Computed values

Calculations on Zn2HgS3 (P3m1) with Stillinger-Weber (force field) yield an elastic modulus C44 of 22.26 GPa. With PET-OMAD-S (machine-learned potential), we obtain for AlInN₂ (P3m1) an elastic modulus C44 of 58.79 GPa. With MACE-MPA-0 (machine-learned potential), we obtain for LiNbO3-type MgTiO3 (R3c) an elastic modulus C44 of 63.32 GPa, a Poisson's ratio (Voigt–Reuss–Hill average) of 0.290, an aggregate compressional wave velocity VP of 8.245 km/s, a polycrystalline transverse sound velocity of 4.483 km/s and a Debye temperature from elastic constants of 677.9 K. In experiments on MgTiO3 (R-3), the Debye temperature is 687 K (from elastic constants, from the density and sound velocities measured by Liebermann). In experiments on MgTiO3 (ilmenite structure, R-3), the longitudinal speed of sound is 8.38 km/s (polycrystal) and the transverse speed of sound is 4.49 km/s (polycrystal). Calculations on Pd with DFT (PBE) yield an elastic modulus C44 of 67.13 GPa, a Poisson's ratio (Voigt–Reuss–Hill average) of 0.378, an aggregate compressional wave velocity VP of 4.449 km/s, a polycrystalline transverse sound velocity of 1.970 km/s and a Debye temperature from elastic constants of 266.4 K. Measurements on it find a C44 of 71.6 GPa (single crystal, 298 K), a Poisson's ratio of 0.39 (296 K, annealed), a longitudinal speed of sound of 4540 m/s, or 4.54 km/s (fcc, 293 K), a transverse speed of sound of 1932 m/s (polycrystal, 293 K) and a Debye temperature of 274 K (bulk value). With PET-OMAD-S (machine-learned potential), we obtain for wurtzite BiGa an elastic modulus C44 of 14.47 GPa, a Poisson's ratio (Voigt–Reuss–Hill average) of 0.307, an aggregate compressional wave velocity VP of 2.899 km/s, a polycrystalline transverse sound velocity of 1.531 km/s and a Debye temperature from elastic constants of 161.1 K. With SevenNet-l3i5 (machine-learned potential), we obtain for ScAlP2 (P4/mmm) an elastic modulus C44 of 22.20 GPa, a Poisson's ratio (Voigt–Reuss–Hill average) of 0.347, an aggregate compressional wave velocity VP of 6.674 km/s, a polycrystalline transverse sound velocity of 3.227 km/s and a Debye temperature from elastic constants of 414.8 K. With PET-OMat-S (machine-learned potential), we obtain for HfN (P6₃/mmc) an elastic modulus C44 of 118.7 GPa, a Poisson's ratio (Voigt–Reuss–Hill average) of 0.248, an aggregate compressional wave velocity VP of 5.625 km/s, a polycrystalline transverse sound velocity of 3.256 km/s and a Debye temperature from elastic constants of 473.7 K. In the lab, HfN (NaCl type, Fm-3m) shows a Debye temperature of 291 K (298 K, diffraction, X-ray Debye-Waller factors). In the lab, HfN (cubic, Fm-3m) shows a Poisson's ratio of 0.25. With r2SCAN meta-GGA, we obtain for Al₂Ru (I4/mmm) an elastic modulus C44 of 183.5 GPa, a Poisson's ratio (Voigt–Reuss–Hill average) of 0.203, an aggregate compressional wave velocity VP of 7.660 km/s, a polycrystalline transverse sound velocity of 4.677 km/s and a Debye temperature from elastic constants of 642.5 K. In experiments on Al2Ru (orthorhombic TiSi2 type, Fddd), the Debye temperature is 520 K (ceramic, from elastic constants, ultrasonic pulse echo). With SevenNet-l3i5 (machine-learned potential), we obtain for TiTa2V5C4 (P3m1) an elastic modulus C44 of 71.46 GPa, a Poisson's ratio (Voigt–Reuss–Hill average) of 0.329, an aggregate compressional wave velocity VP of 6.095 km/s, a polycrystalline transverse sound velocity of 3.077 km/s and a Debye temperature from elastic constants of 447.6 K. With PET-MAD-S 1.6 (machine-learned potential), we obtain for InBNSb (R3m) an elastic modulus C44 of 12.14 GPa. With DFT-LDA, we obtain for NiNbSi (F-43m) an elastic modulus C44 of 85.68 GPa, a Poisson's ratio (Voigt–Reuss–Hill average) of 0.324, an aggregate compressional wave velocity VP of 6.822 km/s, a polycrystalline transverse sound velocity of 3.479 km/s and a Debye temperature from elastic constants of 475.9 K. Calculations on AlTi₃Ge₂ (P6₃/mmc) with PET-MAD-S 1.6 (machine-learned potential) yield an elastic modulus C44 of 103.0 GPa. Calculations on VO₂(R) with MACE-MPA-0 (machine-learned potential) (remark: doubtful: it relaxed to a cell whose proportions differ from the given one's by over 8%) yield an elastic modulus C44 of 84.79 GPa and a Poisson's ratio (Voigt–Reuss–Hill average) of 0.321. With PET-MAD-S 1.6 (machine-learned potential), we obtain for Nb₂Hf₃C₅ (I4/mmm) an elastic modulus C44 of 142.4 GPa, a Poisson's ratio (Voigt–Reuss–Hill average) of 0.208, an aggregate compressional wave velocity VP of 6.644 km/s, a polycrystalline transverse sound velocity of 4.036 km/s and a Debye temperature from elastic constants of 581.6 K. Calculations on NbHfN₂ (P4/mmm) with MACE-MPA-0 (machine-learned potential) yield an elastic modulus C44 of 54.56 GPa, a Poisson's ratio (Voigt–Reuss–Hill average) of 0.356, an aggregate compressional wave velocity VP of 6.184 km/s, a polycrystalline transverse sound velocity of 2.928 km/s and a Debye temperature from elastic constants of 436.4 K. Calculations on MgTiInC (P-6m2) with SevenNet-l3i5 (machine-learned potential) yield an elastic modulus C44 of 12.95 GPa, a Poisson's ratio (Voigt–Reuss–Hill average) of 0.323, an aggregate compressional wave velocity VP of 4.668 km/s, a polycrystalline transverse sound velocity of 2.389 km/s and a Debye temperature from elastic constants of 312.2 K. Calculations on Co₆NiMn (P4/mmm) with MACE-MPA-0 (machine-learned potential) yield an elastic modulus C44 of 126.5 GPa, a Poisson's ratio (Voigt–Reuss–Hill average) of 0.267, an aggregate compressional wave velocity VP of 5.719 km/s, a polycrystalline transverse sound velocity of 3.226 km/s and a Debye temperature from elastic constants of 478.8 K. With PET-OMat-S (machine-learned potential), we obtain for Bi₂Ca₂Ba (P-3m1) an elastic modulus C44 of 19.33 GPa, a Poisson's ratio (Voigt–Reuss–Hill average) of 0.262, an aggregate compressional wave velocity VP of 2.981 km/s, a polycrystalline transverse sound velocity of 1.694 km/s and a Debye temperature from elastic constants of 161.8 K. Calculations on CrFeO3 (R3c) with SevenNet-0 (machine-learned potential) yield an elastic modulus C44 of 70.21 GPa, a Poisson's ratio (Voigt–Reuss–Hill average) of 0.311, an aggregate compressional wave velocity VP of 6.917 km/s, a polycrystalline transverse sound velocity of 3.622 km/s and a Debye temperature from elastic constants of 552.3 K. Calculations on Mg4AlNbO8 (I-4) with MACE-MPA-0+D3(BJ) (machine-learned potential) yield an elastic modulus C44 of 46.51 GPa. With DFT (PBE), we obtain for In₂TlP₃ (I-4m2) (remark: doubtful) an elastic modulus C44 of 36.31 GPa, a Poisson's ratio (Voigt–Reuss–Hill average) of 0.288, an aggregate compressional wave velocity VP of 4.101 km/s, a polycrystalline transverse sound velocity of 2.239 km/s and a Debye temperature from elastic constants of 247.3 K. With r2SCAN+rVV10, we obtain for L12 Ir₃Nb an elastic modulus C44 of 273.9 GPa, a Poisson's ratio (Voigt–Reuss–Hill average) of 0.231, an aggregate compressional wave velocity VP of 5.878 km/s, a polycrystalline transverse sound velocity of 3.478 km/s and a Debye temperature from elastic constants of 468.2 K. Calculations on B₂NP (P3m1) with DFT (PBEsol) yield an elastic modulus C44 of 166.0 GPa. With PET-OMAD-S (machine-learned potential), we obtain for Ta3Ge2Si (P-3m1) an elastic modulus C44 of 86.92 GPa.